With r2SCAN+rVV10, we obtain for AgIrTe<sub>4</sub> (space group P2/m) a density of 8.49 g/cm³, an energy above competing phases of 29 meV/atom, a cohesive energy of 3.64 eV/atom and a states at Fermi level of 0.27 per eV per atom.

With r2SCAN, we obtain for Zr2TaWC4 (space group R-3m) a shear modulus of 208 GPa and a Young's modulus of 504 GPa.

With r2SCAN+rVV10, we obtain for B2 SnTe a volume of 29 Å³ per atom. When SnTe (Fm-3m) is measured, the volume is 31.11 Å³/atom (diffraction).

Calculations on SbSF (space group Pna2<sub>1</sub>) with HSE06 yield a theoretical band gap of 2.3 eV.